Simulation summary

MgCdZn2O4 in #38 by DFT-r2SCAN -> volume 13.5 Å³/atom
Na2TaNbO6 in R-3 by MACE-MPA-0 (machine-learned potential) -> volume 12.3 Å³/atom
HfTiN2 in P4/nmm by DFT-PBE -> volume 10.8 Å³/atom
CaF2 (calcium fluoride) in #225 by PW91 -> volume 13.8 Å³/atom; vs measured: volume = 13.59 Å³/atom (diffraction)
HfZr2Ni3Sn3 in Imm2 by DFT-PBE -> volume 19.3 Å³/atom
ZrCl4 in P2/c by PBE+D3(BJ) (remark: doubtful) -> volume 27.2 Å³/atom; vs measured: volume = 27.82 Å³/atom (diffraction)
Hf4AgZnAl4Ga2 in P-1 by DFT-PBE -> volume 17.3 Å³/atom
In5P2As3 in #5 by DFT-PBEsol -> volume 27.1 Å³/atom
fluorite-type PtSn2 in Fm-3m by DFT-PBEsol -> volume 22.4 Å³/atom; vs measured: volume = 22.19 Å³/atom (diffraction)
Sn4P3 (tetratin triphosphide) in #166 by PBE+D3 -> volume 23.7 Å³/atom
Al8AsP7 in #156 by GFN1-xTB (tight binding) -> volume 21.5 Å³/atom
HfNiGeSi in #31 by DFT-PBEsol -> volume 14.8 Å³/atom
LaNiSi in #109 by DFT-r2SCAN -> volume 20.4 Å³/atom
zinc-blende AlP in F-43m by PET-MAD-S 1.6 (machine-learned potential) -> volume 20.5 Å³/atom
spinel zirconium(IV) nitride by PET-OMat-S (machine-learned potential) -> volume 13.7 Å³/atom; vs measured: Zr3N4 (I-43d): volume = 10.94 Å³/atom (diffraction)
PbBr2 (lead(II) bromide) in #156 by r²SCAN+rVV10 -> volume 35.1 Å³/atom; vs measured: PbBr2 (Pnma): volume = 30.32 Å³/atom (diffraction)
Al2Ru in #225 by PET-MAD-S 1.6 (machine-learned potential) -> volume 16.7 Å³/atom
FeCo2NiB2 in #42 by PET-OMat-S (machine-learned potential) -> volume 8.8 Å³/atom
AuCu2Sn in Cmcm by PET-OMAD-S (machine-learned potential) -> volume 15.5 Å³/atom
MoO3 in Ama2 by PET-OMAD-S+D3(BJ) (machine-learned potential) -> volume 15.3 Å³/atom; vs measured: MoO3 (Pnma): volume = 12.68 Å³/atom (293 K, diffraction)
KNaGa2Te4 in #97 by rev-vdW-DF2 -> volume 30.1 Å³/atom
Ga2AlAsSb2 in #44 by DFT-r2SCAN -> volume 26.9 Å³/atom
CaMg2N2 (calcium magnesium nitride) in #164 by DFT-PBE -> volume 13.4 Å³/atom
Cd4SeTe3 in R3m by PET-MAD-S 1.6 (machine-learned potential) -> volume 33.6 Å³/atom